Simulation summary

## Ba2NiPdO5 in P-1
r2SCAN results
ΔH_f: -1.9 eV/atom

## Nb6Sn5 in P63/mmc
r2SCAN results
density: 8.74 g/cm^3
cohesive energy per atom: 5.13 eV/atom
electronic density of states at the Fermi level N(E_F): 0.519 per eV per atom
expt.: Nb6Sn5 (Immm): density = 8.6 g/cm³

## TiAsO3 in P21/c
r2SCAN+U+rVV10 results
V/N: 13 Å³/atom

## CuTiO2 in C2/m
r2SCAN+U results
magnetization M: 0.0 μB/atom

## BaGa2TiO6 in P21/c
r2SCAN results
V/N: 14 Å³/atom

## Li4IrO4 in I4/m
r2SCANh results
V/N: 10 Å³/atom

## LaMn2Al2B in P4/mmm
r2SCAN results
modulus of rigidity: 69 GPa
modulus of elasticity in tension: 165 GPa

## ordered Ba1.5Ca0.5SiO4 in P-3m1
HSE06 results
calculated E_g^dir: 6.48 eV

## YAP (yttrium orthoaluminate)
r2SCAN results
density: 5.35 g/cm^3
formation energy ΔE_cp relative to the most competing phases: -2 meV atom⁻¹
cohesive energy per atom: 6.89 eV/atom
expt.: density = 5.35 g/cm³ (perovskite, from unit-cell volume)

## AlB8 in P-1
r2SCAN results
ΔH_f: 0.0 eV/atom

## EuYBiAuO6 in P-1
r2SCAN results
ΔH_f: -2.2 eV/atom

## Fe2AlMoO6 in R3
r2SCAN+U results
magnetization M: 0.0 μB/atom

## Sr6CoRuSi in P-1
r2SCAN results
ΔH_f: 0.0 eV/atom

## KAcGe in Pnma
r2SCAN results
density: 5.05 g/cm^3
formation energy ΔE_cp relative to the most competing phases: 99 meV atom⁻¹
cohesive energy per atom: 3.22 eV/atom

## Pd2O(SO4) in P-1
r2SCAN+rVV10 results
calculated E_g^dir: 0.68 eV

## chalcopyrite lithium indium diselenide, gap: G0W0, wavelength: 589, thickness: 500
r2SCAN with independent particles and G0W0's gap results
polarization anisotropy of the absorption onset: 0.07 eV
absorption coefficient at 589 nm: 0.00 per μm
maximum theoretical power conversion efficiency (PCE) of a solar absorber layer 500 nm thick: 3.0 %
high-frequency dielectric constant ε_∞ in the independent-particle approximation: 5.02
Abbe coefficient: 13.3

## Ti4Mo in I4/m
r2SCAN results
bulk modulus: 121 GPa

## CsAgCuF5 in C2/c
r2SCAN+U+rVV10 results
maximum local magnetic moment: 0.82 Bohr magnetons
magnetization: 0.00 T
ferromagnetic stabilization energy relative to the lowest competing magnetic order: -12 meV per magnetic atom

## manganese gallium nitride (Mn3GaN) in Cmcm
r2SCAN results
maximum local magnetic moment: 3.21 Bohr magnetons
magnetization: 0.55 T
absolute spin polarisation at the Fermi level: 21 %
ferromagnetic stabilization energy relative to the lowest competing magnetic order: -87 meV per magnetic atom
expt.: Mn3GaN (cubic, Pm-3m): ordered moment = 2.34 μB (for Mn, 4.2 K)

## strontium diazenide (SrN2) in C2/c
r2SCAN results
bulk modulus: 67 GPa
expt.: SrN2 (I4/mmm): bulk modulus = 78 GPa (298 K, synchrotron powder XRD in a diamond-anvil cell)

## TiFe2Zn in Fm-3m
r2SCAN results
ΔH_f: 0.0 eV/atom

## HoTi2Al in R-3m
r2SCAN results
V/N: 21 Å³/atom

## YBi2SbTe6 in Pm
r2SCAN+rVV10 results
density: 6.69 g/cm^3
formation energy ΔE_cp relative to the most competing phases: 16 meV atom⁻¹
cohesive energy per atom: 3.30 eV/atom

## Cr3BC in Pnma, no spin
r2SCAN results
V/N: 9 Å³/atom

## GaCl2F in P-1
r2SCAN+rVV10 results
density: 3.11 g/cm^3
formation energy ΔE_cp relative to the most competing phases: 10 meV atom⁻¹
cohesive energy per atom: 3.52 eV/atom

## RuSiO6 in P-1
r2SCAN+U+rVV10 results
V/N: 13 Å³/atom

## CaRuSiSe5 in P212121
r2SCAN results
magnetization M: 0.0 μB/atom

## LaSc3O6 in P21/c
r2SCAN results
density: 4.76 g/cm^3
formation energy ΔE_cp relative to the most competing phases: 42 meV atom⁻¹
cohesive energy per atom: 7.11 eV/atom

## Mn2TiSn(100) surface in Fm-3m
r2SCAN results
surface energy γ: 1.4 J/m²

## MnGeSi2N5 in P21/m
r2SCAN results
maximum local magnetic moment: 3.17 Bohr magnetons
magnetization: 0.00 T
ferromagnetic stabilization energy relative to the lowest competing magnetic order: -104 meV per magnetic atom

## Mg3Fe13V8O32 in C2/m
r2SCAN results
calculated E_g^dir: 0.30 eV

## Nb12Mn3Sn in Fm-3, (311) surface
r2SCAN results
surface energy γ: 2.3 J/m²